With LDA, we obtain for a (11-20) thin film of CoFe (ca. 9 Å thick, outermost iron exchanged for molybdenum) a net magnetic moment of 0.8 μB per atom. Calculations on SnGe<sub>2</sub>Si (I2<sub>1</sub>2<sub>1</sub>2<sub>1</sub>) with GGA-PBEsol yield a formation energy of 0.1 eV per atom. With MACE-MPA-0 (machine-learned potential), we obtain for rock-salt scandium antimonide a volume of 26 Å³ per atom. In experiments on it, the volume is 25.14 Å³/atom (diffraction). Calculations on the (010) surface of Na2Zn2S3 (P21/c) (3.5 Å film) with HSE06@PBE yield a calculated smallest direct gap of 3.647 eV. Experimentally, bulk Na2Zn2S3 (C2/c) has a band gap of 3.6 eV (powder, diffuse reflectance). With GGA-PBEsol, we obtain for a (010)-oriented surface of TlBS<sub>3</sub> (P2<sub>1</sub>/c) (5.9 Å thick film) an electron affinity of 2.7 eV. With r²SCAN+D4, we obtain for Cl at the O position (ClO) in AgAlO<sub>2</sub> (silver aluminate) (P6<sub>3</sub>/mmc) (site fraction 1/16) (remark: doubtful: it includes the strain energy of another functional's geometry) a substitution energy of 4.4 eV. With GGA-PBEsol, we obtain for a (110)-oriented surface of RuNiAl<sub>3</sub> (I4mm) (6.5 Å thick film) a work function of 4.7 eV. Calculations on Ga at the Al position (GaAl) in RuCuAl (F-43m) (site fraction 1/8) with GGA-PBE yield a substitution energy of 0.4 eV. Calculations on the (001) surface of rock-salt LuBi (Fm-3m) (6.1 Å film) with WC (remark: doubtful: it includes the strain energy of another functional's geometry) yield a surface energy of 0.6 J/m². Calculations on a (100)-oriented surface of Li<sub>4</sub>AgCl<sub>5</sub> (I4/mmm) (7.5 Å thick film) with GGA-PBE yield a mean distance to the nearest neighbour of 2.343 Å, a distance between the film's outermost nuclei of 8.296 Å and a shortest distance between two atoms of 2.246 Å. Calculations on W at the Na position (WNa) in NaSn<sub>5</sub> (P-42<sub>1</sub>m) (site fraction 1/4) with r²SCAN yield a mean distance from the doped site to its 12 nearest neighbours of 3.622 Å and a change in volume per atom of -1.371 %. Calculations on a (100)-oriented surface of ThGeO<sub>4</sub> (thorium germanate) (I4<sub>1</sub>/amd) (10.9 Å thick film) with r²SCAN+D3(BJ) yield an electron affinity of 2.9 eV. With LDA, we obtain for an isolated sheet of HfTaSe<sub>4</sub> (P2/m) (thickness 1 layer) a work function of 5.1 eV. With revTPSS, we obtain for a (001) film of ZnP2 (about 14 Å thick) an ionization potential of 5.0 eV. With PET-MAD-S 1.6 (machine-learned potential), we obtain for a (100)-oriented surface of GeSi<sub>2</sub>C<sub>2</sub>Sn (I-4m2) (3.5 Å thick film) a surface energy of 0.9 J/m². With GGA-PBEsol, we obtain for a (11-20)-oriented surface of GaAlNAs (P3m1) (7.0 Å thick film) an ionization potential of 4.9 eV. With GGA-PBEsol, we obtain for the (010) surface of Pb5S3Se2 (Immm) (9.2 Å film) (remark: doubtful: it includes the strain energy of another functional's geometry) a surface energy of 0.3 J/m². Calculations on neutral Ni on the Si site (NiSi) (next to 2 Co, 4 Si and 2 Ti) in Ti<sub>2</sub>CoNiSi<sub>8</sub> (Cmmm) (24-atom simulation cell) with GGA-PBEsol yield a density of states within about 0.4 eV of the Fermi level of 0.482 states/eV per atom. Calculations on a neutral Bi vacancy defect (VBi) (7-fold site) in Sc<sub>2</sub>GaBi<sub>3</sub> (P-6m2) (24-atom simulation cell) with GGA-PBE yield a density of states within about 0.4 eV of the Fermi level of 0.598 states/eV per atom. Calculations on a sheet of NbWS4 (Cm) (1 layer) with optB86b-vdW yield a work function of 6.1 eV. Calculations on Mg<sub>3</sub>Al<sub>2</sub>Si<sub>3</sub>N<sub>8</sub> (Pm) with r²SCAN (remark: doubtful: it includes the strain energy of another functional's geometry) yield a formation energy of -1.3 eV per atom. With GGA-PBE, we obtain for ScCdGaC<sub>2</sub> (P-4m2) a volume of 16 Å³ per atom. With LDA, we obtain for a (11-20)-oriented surface of Y<sub>4</sub>CdAs<sub>4</sub>S (R3m) (4.5 Å thick film) an ionization potential of 4.9 eV. With LDA, we obtain for a sheet of W2Se3Te (Pmc21) (1 layer) a cleavage energy of 0.3 J/m².